Computed values

In the lab, Na2MoO4 (Fd-3m) shows a formation enthalpy of -1466 kJ/mol (powder, 298.15 K, solution calorimetry in NaOH solution). We ran BEEF-vdW, with its ensemble's spread on Na2MoO4 [Fd-3m] and found that its heat of formation is -2.13 eV per atom.